We ran PBEsol on manganese tetraboride (MnB₄) in Immm and found that its enthalpy of formation is -0.32 eV/atom. We ran PBEsol on chalcopyrite silver aluminum selenide (-0.8% axial strain in the [110] direction) and found that its calculated bandgap is 1.09 eV. When unstrained AgAlSe2 (I-42d) is measured, the band gap is 2.55 eV. We ran r2SCAN on TlIn4I5 in R-3m (remark: doubtful) and found that its directionally averaged hole effective mass (harmonic mean) is 0.296 m0. We ran PBEsol on Ir₅CuAl₄ in P4/mmm (ε_biax = -1.5% in the (001) plane, all other strains zero) and found that its density of states within about 0.2 eV of the Fermi energy is 0.284 states/eV per atom, its strain energy is 11.52 meV per atom and its average in-plane stress (σxx + σyy)/2 (tensile > 0) is -9.254 GPa. We ran WC on Mn2AlPt in P4/mmm (remark: not the ground state) and found that its density of states within about 0.2 eV of the Fermi energy is 0.971 states/eV per atom, its average Fermi velocity is 2.512 10⁵ m/s, its spin polarization P close to the Fermi level is -32.27 % and its max. atomic spin moment ms is 3.219 μ_B. We ran PET-OMat-S (machine-learned potential) on Nb2MoAl12 in Cm (-0.5% uniaxial strain along [010]) and found that its V/N is 16.7 Å³/atom. We ran HSE06 on ordered Mg₀.₅Hg₀.₂₅Zn₀.₂₅Se₀.₂₅Te₀.₇₅ in Pm and found that its energy relative to the Pmm2 ordering is -19.96 meV per atom. We ran mBJ on Cd₇STe₆ in I-4m2 (at the lattice parameters of Hg₇STe₆) and found that its calculated lowest direct bandgap is 1.652 eV. When AuRh7 in Fm-3m (+2.4% uniaxial strain along [110], other dimensions held) is calculated with PBEsol, the calculated bandgap is 0.00 eV. When TiTa₅Ge₃ in R3 (ε_biax = +1.6% in the (0001) plane, all other strains zero) is calculated with HSE06, the calculated bandgap is 0.00 eV. When NbWTi2O8 in C222 is calculated with LDA (remark: doubtful: it includes the strain energy of another functional's geometry), the enthalpy of formation is -2.93 eV/atom. When carbon dioxide (CO₂) in P4₂/mnm (at 4 gigapascals) is calculated with HSE06, the calculated bandgap is 8.54 eV. When tin sesquiselenide (Sn₂Se₃) in R-3m is calculated with rVV10, the density of states within about 0.2 eV of the Fermi energy is 0.178 states/eV per atom. When Ag₂ScAlSTe₃ in P1 (at the lattice parameters of Ag₂AlGaSTe₃) is calculated with r2SCAN, the calculated bandgap is 1.61 eV. When C₁₄H₂₄N₂NiO₁₅P₄ in C2/c is calculated with PBEsol+DMFT, the highest long-lived on-site d-electron moment in the paramagnetic (PM) phase is 1.844 μ_B and the highest instantaneous on-site magnetic moment of the d electrons is 1.889 μ_B. We ran PBEsol on TlPS₃ in Immm and found that its V/N is 23.6 Å³/atom. Experiment gives it a volume of 24.65 Å³/atom (diffraction). When Ag₄Zn₅Al in P4/mmm is calculated with MACE-MPA-0 (machine-learned potential), the V/N is 16.0 Å³/atom. We ran PET-MAD-S 1.6 (machine-learned potential) on MoPt in Pmma (-0.5% uniaxial strain along [100]) and found that its strain energy is 0.546 meV per atom and its σ (uniaxial, tension positive) is -2.309 GPa. When ordered Cs₀.₂₅Li₀.₇₅TaO₃ in Im-3 is calculated with r2SCAN, the median of the energy distribution of optical transitions is 6.727 eV. When Cs₂Rh₂NiS₄ in Cm is calculated with PBEsol, the enthalpy of formation is -0.75 eV/atom. When Hf₂TiO in Cc is calculated with HSE06, the calculated bandgap is 0.00 eV. When Pd₃In in Fm-3m is calculated with HSE06, the density of states within about 0.2 eV of the Fermi energy is 0.294 states/eV per atom and the average Fermi velocity is 8.937 10⁵ m/s. We ran LDA on Ca8Rh in Fm-3m and found that its bulk modulus B is 25 GPa. We ran PBEsol+D3(BJ) on demicheleite-(Br) (bismuth sulfobromide) and found that its electron band mass is 0.36 m0. We ran LDA on Sr₂CdH₆ in P-3m1 (remark: without LO-TO splitting) and found that its highest phonon wavenumber at q = 0 (without LO–TO splitting) is 1301 1/cm. We ran N12 on CsAuO in Cmcm and found that its V/N is 31.3 Å³/atom. Experiment gives CsAuO (I4/mmm) a volume of 26.54 Å³/atom (diffraction). When KCd₂Hg₂As₃ in R-3m is calculated with PBEsol, the V/N is 26.2 Å³/atom. We ran PBEsol on Mg₂Mo₃O₈ in C2/m and found that its calculated bandgap is 0.00 eV. We ran WC on NaFeAlH₆ in P312 (remark: doubtful) and found that its directionally averaged hole effective mass (harmonic mean) is 6.240 m0. When H5PCl2 in Imm2 is calculated with HSE06+D3(BJ), the enthalpy of formation is -0.35 eV/atom. When LiCo₂Si in Fm-3m is calculated with r2SCAN, the density of states within about 0.2 eV of the Fermi energy is 0.388 states/eV per atom and the average Fermi velocity is 5.390 10⁵ m/s. When tetragonal dichromium boride is calculated with PBEsol+DMFT, the highest long-lived on-site d-electron moment in the paramagnetic (PM) phase is 0.204 μ_B, the highest instantaneous on-site magnetic moment of the d electrons is 1.911 μ_B and the quasiparticle mass renormalization is 1.249.